Q: What does LDA (VWN) give for Ni2AuSn (space group Fm-3m)?
A: The density of states within about 0.2 eV of the Fermi level is 0.535 states/eV per atom and the mean Fermi velocity is 6.635 10⁵ m/s.

Q: What does PBEsol+D4 give for In<sub>2</sub>Al<sub>2</sub>PAs<sub>3</sub> (space group P-4m2) (+2% (110) biaxial strain) (remark: without LO-TO splitting)?
A: The highest zone-center phonon frequency is 369 cm⁻¹.

Q: What does r2SCAN give for PtCoSi2 (space group P21)?
A: The mean distance from the Pt site to its 13 nearest neighbours is 2.696 Å.

Experimentally, unstrained AgInO2 (3-layer polytype, R-3m) has a band gap of 2.05 eV (powder, diffuse reflectance).
Task: estimate the HSEsol result for delafossite silver indium oxide (uniaxial [1-100] strain of +2.4%, laterally clamped).
Answer: calculated band gap 1.58 eV